Calculated properties

HSE06 gives TaRh2 [Cmmm] a near-Fermi-level density of states (DOS, window half-width ≈ 0.2 eV) of 0.308 states/eV per atom.

LDA predicts that Hf3Te8V [R-3m] (remark: doubtful) has a total magnetic moment per atom of 0.11 μB per atom.

vdW-DF2 gives a neutral Mg-on-Pt antisite defect (Mg_Pt) in InMg2PtSr [I4mm] (25-atom cell, μ_i = μ_i(pure element)) (remark: doubtful: it includes the strain energy of another functional's geometry) a formation enthalpy of 3.01 eV.

PBEsol predicts that Be substituting for Pt in L12 Pt3Sn [Pm-3m] (16.7% Be) has a lattice constant a of 4.006 Å, an average bond length at the dopant site (12 nearest neighbors) of 2.906 Å and a relative change in mean atomic volume of -0.010 %.

PET-MAD-S 1.6+D3(BJ) (machine-learned potential) gives the (100) surface of Sb6S2Te7 [C2/m] (8.3 Å film) a specific surface energy of 0.32 J/m^2.

N12 gives a Na atom occupying a W lattice site (Na_W) in epsilon-CW2 (1/18 substitution) a near-Fermi-level density of states (DOS, window half-width ≈ 0.4 eV) of 0.471 states/eV per atom.

PBEsol gives a Ni atom occupying a Cr lattice site (Ni_Cr) in CrMn4W [F-43m] (1/4 substitution) a near-Fermi-level density of states (DOS, window half-width ≈ 0.4 eV) of 1.251 states/eV per atom.

HSE12 gives the (100) surface of BaMgY2O5 [Immm] (5.6 Å film) (remark: doubtful: it includes the strain energy of another functional's geometry) a specific surface energy of 1.39 J/m^2.

HSE06 predicts that a neutral N-on-P antisite defect (N_P) (site 3 of 3) in Al2Ga4N3P3 [R3] (calculated in a cell of 24 atoms) has a theoretical gap between the highest occupied and lowest unoccupied levels of 0.000 eV.

r2SCAN predicts that a neutral Ni-on-Ru antisite defect (Ni_Ru) in GaMgNiRu [F-43m] (32-atom cell, μ_i = μ_i(pure element)) has a formation enthalpy of -0.45 eV.

PBEsol gives the (100) surface of PtPd3Ni4 [I4/mmm] (5.7 Å film) a total magnetic moment per atom of 0.57 μB per atom.

EV93 gives La8Zn [I4/mmm] a near-Fermi-level density of states (DOS, window half-width ≈ 0.2 eV) of 1.522 states/eV per atom.

r2SCAN predicts that BiO3V [Pnma] has a volume per atom of 12.0 Å3/atom.

HSE06 predicts that AlLaZn [Pnma] (remark: doubtful: it includes the strain energy of another functional's geometry) has a formation energy from the elements of -0.50 eV atom⁻¹.

HSE06 predicts that Ba2BiHgSb [Cmc2_1] has a theoretical lowest direct bandgap of 0.257 eV.

MEAM (force field) predicts that TiAl3-type Pt3V has a volume per atom of 14.5 Å3/atom. In experiments on it, the volume is 14.36 Å³/atom (diffraction).

AM05 gives CaHf9Mg2N3 [P-3m1] (remark: doubtful: it includes the strain energy of another functional's geometry) an energy of mixing ΔE_mix (reference states: MgHf3N and CaHf3N, both in space group Pm-3m) of 18.86 meV/atom.

LDA gives F substituting for Cl in a sheet of ZrSe2Cl2 (25% F) (remark: doubtful) an electron affinity of 4.57 eV.

optB88-vdW predicts that SiZr2 [I4/mcm] has a near-Fermi-level density of states (DOS, window half-width ≈ 0.4 eV) of 0.616 states/eV per atom.

LDA gives a Mn atom occupying a Cu lattice site (Mn_Cu) in BC4CuN4 [P-43m] (1/4 substitution) a total spin moment m_s of the cell of 4 μB and a largest on-site spin moment of 3.536 μB.

r2SCAN gives HfZr3Ti4Pd4 [I4mm] a volume per atom of 17.9 Å3/atom.

r2SCAN+SOC predicts that a Sb atom occupying a Nb lattice site (Sb_Nb) in NiAs-type NbS [P6_3/mmc] (1/24 substitution) has a near-Fermi-level density of states (DOS, window half-width ≈ 0.4 eV) of 0.606 states/eV per atom.

HSE03 gives a K atom occupying a La lattice site (K_La) in infinite-layer LaNiO2 (1/8 substitution) a total spin moment m_s of the cell of 5.926 μB and a largest on-site spin moment of 0.828 μB.

optB88-vdW gives Pt substituting for Pd in ZrPdAl5 [P4/mmm] (1 in 4) a near-Fermi-level density of states (DOS, window half-width ≈ 0.4 eV) of 0.388 states/eV per atom.

HSE06 gives marcasite-type OsTe2(010) (film 9.6 angstroms in thickness) (remark: doubtful: it includes the strain energy of another functional's geometry) a specific surface energy of 1.26 J/m^2.

PBEsol+D4 gives Ba3SiS5 [P-43m] a highest Gamma-point phonon wavenumber of the calculated cell of 512.3 cm⁻¹, a Poisson's ratio (Voigt–Reuss–Hill average) of 0.345, a longitudinal sound speed in the polycrystalline material of 4.253 km/s, a S-wave velocity of the polycrystalline material of 2.069 km/s and a θ_D from the mean sound velocity of 223.3 K.

HSE06 gives TaNb3W4 [Pmmm] a near-Fermi-level density of states (DOS, window half-width ≈ 0.4 eV) of 0.629 states/eV per atom.

PET-OMat-S (machine-learned potential) predicts that As4HfNi2Pd2TiZr [Pm] has a Hill-averaged shear modulus G_H of 56.01 GPa, an isotropic Young's modulus in the Voigt–Reuss–Hill (VRH) scheme of 146.6 GPa, a highest Gamma-point phonon wavenumber of the calculated cell of 275.1 cm⁻¹, an energy of mixing ΔE_mix (reference states: Zr2TiPd2Ni2As4 and Hf2TiPd2Ni2As4, both in space group Pm) of 0.020 meV/atom, a Poisson's ratio (Voigt–Reuss–Hill average) of 0.309 and a longitudinal sound speed in the polycrystalline material of 4.878 km/s.

r2SCAN predicts that ordered Sn0.5Ge0.5(10-10) [P6_3mc] (11.2 Å thick hydrogen-passivated film) has an electron affinity of 3.94 eV.

HSE06 gives Ge3Nb4Ti(101) [I4/mcm] (film 6.7 angstroms in thickness) (remark: doubtful: it includes the strain energy of another functional's geometry) a specific surface energy of 2.05 J/m^2.

HSE12s gives ordered W0.625Mo0.375(110) [P4/mmm] (film 4.4 angstroms in thickness) a WF of 4.59 eV.

PET-OMat-S (machine-learned potential) predicts that an Ir atom occupying a Rh lattice site (Ir_Rh) (site 2 of 3) in Ca2Rh3RuSi4 [P-4m2] (1/12 substitution) has a substitution energy E_sub of 0.04 eV.